## B5NAs4 in Imm2
PBEsol results
calculated E_g: 0.22 eV

## monoclinic barium bismuth niobium oxide Ba2BiNbO6 in C2/m, #12, under uniaxial strain of +1.6% in the [001] direction, other dimensions fixed
GW (G0W0@r2SCAN) results
calculated E_g: 2.98 eV
experiment: Ba2BiNbO6 (double perovskite, R-3): band gap 2.8 eV (film, 300 K, UV-vis-NIR absorption)

## rhombohedral Ba4N2FI in R-3m, #166
PBEsol0 results
calculated E_g: 2.51 eV

## orthorhombic Nb-V-Sn compound Nb3VSn2 in Amm2, #38
PBEsol results
calculated E_g: 0.00 eV

## tetragonal cadmium mercury selenide CdHgSe2 in P4/mmm, #123
HSEsol results
calculated E_g: 0.00 eV

## trigonal GeSi2 in P-3m1, #164
GLLB-SC results
calculated E_g: 0.94 eV

## monoclinic gold thallium bromide AuTlBr4 in C2/m, #12, (010)-plane biaxial strain: -2.25%
HSE06 results
calculated E_g: 1.26 eV

## AlInN2 in P-4m2
HSE06 results
calculated E_g: 2.26 eV
experiment: Al0.5In0.5N (alloy, wurtzite, P63mc): optical gap 2.56 eV (film, sputtered on sapphire, degenerate n-type 10^20-10^21 cm-3, Burstein-Moss shifted)

## orthorhombic rubidium magnesium gold selenide RbMgAuSe2 in Cmme, #67, in the RbMgAuTe2 lattice
evGW0@r2SCAN results
calculated E_g: 3.44 eV

## trigonal calcium beryllium phosphide CaBe2P2 in P-3m1, #164
HSEsol results
calculated E_g: 1.31 eV

## SrScF5 in P-1, on the lattice of SrAuF5
HISS results
calculated E_g: 7.24 eV

## monoclinic CoC2N2S2 in C2/m, #12
PBEsol+DMFT results
calculated E_g: 2.25 eV
experiment: band gap 3.2 eV (powder, diffuse reflectance)

## rhombohedral Sn7Si5C2 in R3m, #160
optB88-vdW results
calculated E_g: 0.00 eV

## monoclinic Gd2Si2O7 in C2/m, #12, (100)-plane biaxial strain: -0.75%
DD-RSH-CAM results
calculated E_g: 8.12 eV

## tetragonal calcium copper zinc boride CaCu2Zn2B in P4/mmm, #123, in the CaRu2Zn2B lattice
HSE06 results
calculated E_g: 0.00 eV

## SeO2 in P42/mbc, -3% biaxial strain in the (001) plane
rVV10 results
calculated E_g: 3.03 eV